Computed values

Experimentally, Ag (Fm-3m) has a bulk modulus of 103.6 GPa (single crystal, from (C11+2C12)/3, ultrasonic). According to PET-OMat-S (machine-learned potential), Ag in Fm-3m has a bulk modulus B of 87 GPa.
At the WC level, ZrGe2N4 in R3m shows a formation enthalpy of -0.63 eV atom⁻¹.
According to DFT (PBE), MnCoNi2 in Pmmm (uniaxial strain ε = -1.5% along [001]) has a density of electronic states g(E) within roughly 0.4 eV on either side of the Fermi level of 1.259 states/eV per atom, a maximum local spin moment of 3.060 Bohr magnetons, a strain energy of 2.096 meV atom⁻¹ and a stress along the uniaxial loading direction (positive for tension) of -3.963 GPa.
According to rev-vdW-DF2, CoNiSi4 in R-3m (uniaxial strain ε = +1.5% along [0001]) has a density of electronic states g(E) within roughly 0.2 eV on either side of the Fermi level of 0.195 states/eV per atom, a strain energy of 1.986 meV atom⁻¹ and a stress along the uniaxial loading direction (positive for tension) of 3.271 GPa.
According to DFT (PBE), TaNBr in Cmmm has a unit-cell parameter a of 6.763 Å, a unit-cell edge length b of 9.748 Å, a c of 3.183 Å, a mass density of 8.701 g/cm^3 and an average distance from each atom to its closest neighbor of 2.248 Å.
When Ni (Fm-3m) is measured, the density is 8.8 g/cm³. When Ni (fcc, Fm-3m) is measured, a = 3.52 Å (298 K). According to DFT (PBEsol), Ni in Fm-3m (ferromagnetic order) has a unit-cell parameter a of 3.463 Å, a mass density of 9.388 g/cm^3 and an average distance from each atom to its closest neighbor of 2.449 Å.
As measured, ScN (rock-salt, Fm-3m) has a smallest direct gap of 2.1 eV. According to B3LYP, h-ScN in P63/mmc has a theoretical direct band gap of 2.709 eV.
According to PBE0@PBE, LuAlO3 in Imma (+1.5% shear strain between [100] and [010]) has a theoretical energy band gap of 7.12 eV.
At the DFT (PBEsol) level, K3SbTe4 in I-43m (remark: doubtful: the gap is so narrow that the bands may be inverted) shows an average electron effective mass of 0.38 m₀.
As measured, InSb0.5As0.5 (alloy, zinc blende, F-43m) has a band gap of 0.11 eV (film, 5 K, magneto-infrared transmission). At the HSE06 hybrid DFT level, ordered InSb0.5As0.5 in P-4m2 (under uniaxial strain of +3% in the [001] direction, other dimensions fixed) shows a theoretical energy band gap of 0.00 eV.
At the RPBE level, KLaNbTiO6 in F-43m shows a density of electronic states g(E) within roughly 0.2 eV on either side of the Fermi level of 0.218 states/eV per atom.
At the MS2 level, WReSe2Te2 in P3m1 shows a theoretical energy band gap of 0.00 eV.
According to PET-MAD-S 1.6 (machine-learned potential), InScAl2O6 in P2_1/c (under biaxial strain of -1% in the (001) plane) (remark: without LO-TO splitting) has a top zone-centre optical mode of 814 cm-1.
According to DFT-LDA, ordered Mo0.75W0.25S2 in Imm2 (under biaxial strain of +0.5% in the (010) plane) (remark: doubtful) has an average electron effective mass of 0.55 m₀.
At the PET-OMAD-S (machine-learned potential) level, Y3ScO6 in R3 (+0.5% biaxial strain in the (10-10) plane) shows a strain energy of 0.485 meV atom⁻¹ and a ⟨σ∥⟩ (tension positive) of 1.168 GPa.
Experimentally, SiC (R3m) has a volume of 10.36 Å³/atom (diffraction). At the vdW-DF-C09 level, 4H-SiC shows a volume of 10.6 A^3/atom.